We ran GGA-PBE on beta-Fe₂O(PO₄) (#141) and found that its largest atomic magnetic moment is 3.57 μ_B, its magnetization is 0.00 T, its magnitude of the spin polarization at the Fermi level is 0.0 % and its energy gain of the FM state over the most stable alternative spin configuration is -142 meV per magnetic atom. Experiment gives Fe2O(PO4) (Pnma) an ordered moment of 4.22 μB (for Fe, the larger of two iron sites, at 12.1 K).

When CsMn(CN)3 (I4/mmm) is calculated with r²SCAN+rVV10, the largest atomic magnetic moment is 3.11 μ_B, the magnetization is 0.00 T and the energy gain of the FM state over the most stable alternative spin configuration is -36 meV per magnetic atom.